Crystal, Space group, System, Theory, Remark, Result, lab value
trigonal Ba3SrNb2O9, No. 164, [0001] axis strained uniaxially by -2%, AM05, -, calculated smallest direct gap 2.987 eV, -
δ-HfN, -, -, PBE, -, volume 12 Å³/atom, volume = 11.53 Å³/atom (diffraction)
trigonal Cd5MgS5Se, No. 156, at 0.5 GPa, PBEsol0, -, calculated band gap 2.5 eV, -
monoclinic Nb3WO8, No. 10, -, PET-MAD-S 1.6 (machine-learned potential), without LO-TO splitting, highest zone-center phonon frequency 692 cm-1, -
tetragonal Ca2TiMnO6, No. 123, -, WC, not the ground state; doubtful: it includes the strain energy of another functional's geometry, formation energy -3.0 eV/atom, -
cubic SrSnO3, No. 221, -, GW (G0W0 from PBE), -, calculated band gap 3.2 eV, SrSnO3 (Pnma): band gap = 3.93 eV
tetragonal ordered Sc0.8Ga0.2N, No. 139, -, PET-OMAD-S (machine-learned potential), -, bulk modulus 194 GPa, -
cubic Mg2ZrTiO6, No. 225, -, MACE-MPA-0 (machine-learned potential), without LO-TO splitting, highest zone-center phonon frequency 889 cm-1, -